How well do first-principles methods describe Li2ZrTeO6 (R3)?

Lattice constant a. Experiment gives 5.173 Å (diffraction). Calculations give 5.223 Å with GGA-PBE, 5.161 Å with r2SCAN meta-GGA and 5.173 Å with GGA-PBEsol.

Volume. Measurements give 10.69 Å³/atom (diffraction) and 10.70 Å³/atom (diffraction). Calculations give 11.28 Å³/atom with MACE-MPA-0 (machine-learned potential), 11.04 Å³/atom with GGA-PBE, 10.62 Å³/atom with r2SCAN+D3(BJ)-ATM+SOC, 10.71 Å³/atom with r2SCAN meta-GGA, 10.65 Å³/atom with HSE06 hybrid DFT, 10.98 Å³/atom with MACE-MPA-0+D3(BJ) (machine-learned potential), 10.65 Å³/atom with PBE0, 10.7 Å³/atom with the RPA on the volume (on PBEsol's orbitals), 10.8 Å³/atom with revTPSS, 10.61 Å³/atom with r2SCAN+rVV10, 10.35 Å³/atom with DFT-LDA, 10.75 Å³/atom with GGA-PBEsol, 11.17 Å³/atom with SevenNet-l3i5 (machine-learned potential) and 11.16 Å³/atom with SevenNet-0 (machine-learned potential).